Cu2LuLaO4 in #12 / DFT-PBE / density ρ: 6.376 g/cm3 / average nearest-neighbor distance: 1.951 Å / lattice constant a: 11.60 Å / unit-cell parameter b: 3.630 Å / unit-cell edge length c: 6.346 Å / angle between the a and c axes of the conventional cell: 100.1 °
Li2ZnGe in Cmcm / SevenNet-0 (machine-learned potential) / average volume per atom: 17.0 Å3/atom; vs measured: Li2ZnGe (F-43m): volume = 14.28 Å³/atom (diffraction)
TiMo4Cr3N8 in P3m1, at 4 GPa / DFT-PBEsol / average volume per atom: 9.0 Å3/atom
AlGa2Sb3 in #44 / SevenNet-l3i5 (machine-learned potential) / compression modulus: 32 GPa
sodium thioantimonate in #217 / DFT-PBEsol / density ρ: 2.958 g/cm3 / average nearest-neighbor distance: 2.566 Å / lattice constant a: 7.101 Å / average nearest-neighbor distance at the 4-coordinate Sb site: 2.357 Å; vs measured: a = 7.191 Å (cubic)
BiVLi2O6 in #146, (0001)-plane biaxial strain: +1% / DFT-PBEsol / strain energy: 1.371 meV atom⁻¹ / average in-plane stress (tensile positive): 2.435 GPa
SnNbSr2O6 in #123 / SevenNet-l3i5 (machine-learned potential) / softest optical mode frequency at q = 0 (negative if unstable): 44.23 cm^-1
ZrSiC2 in P3m1 / SCAN / average volume per atom: 13.3 Å3/atom
copper gallium oxide in #99 / DFT-r2SCAN / average DOS within approximately ±0.2 eV of the Fermi level: 0.344 states/eV per atom / Fermi-surface average of vF: 5.311 10⁵ m/s
ordered MoSe0.5S1.5, two-dimensional (2D) nanosheet / DFT-PBE (remark: without LO-TO splitting) / highest-frequency Γ mode without LO–TO splitting: 440 cm^-1
LuNi4B in P6/mmm / DFT-PBE / average volume per atom: 12.0 Å3/atom
lithium tellurite in #9, (100)-plane biaxial strain: -0.5% / DFT (LDA) / distance from O to its farthest first-shell neighbor: 2.177 Å / ε⊥ (normal to the (100) plane): 0.562 %